DFT results

DFT-HSE06 gives CsRbSr2P2 (P4mm) (on the lattice of CsRbSr2As2) a mean nearest-neighbor separation of 3.252 Å and an average distance from the P site to its 5 nearest neighbors of 3.190 Å. DFT-HSE06 gives Rb2MnI4 (I4/mmm) (-1.5% biaxial strain parallel to (001)) an ω_max(Γ) of the simulation cell of 158.1 cm^-1, a maximum local spin moment of 4.652 μB, a strain-induced change in total energy of 1.536 meV per atom and an average of the two in-plane principal stresses (tension taken as positive) of -0.383 GPa. DFT-r2SCAN gives PdSn2 (Pnnm) a formation energy per atom of -0.30 eV/atom. Measurements on PdSn2 (I41/acd) find a formation enthalpy of -150 kJ/mol (at 300 K, by direct drop calorimetry). DFT-r2SCAN gives CoIrAg (I4mm) (in the CoNiAg lattice) a lowest q = 0 optical phonon frequency ν_opt (minus sign if imaginary) of 127.5 cm^-1.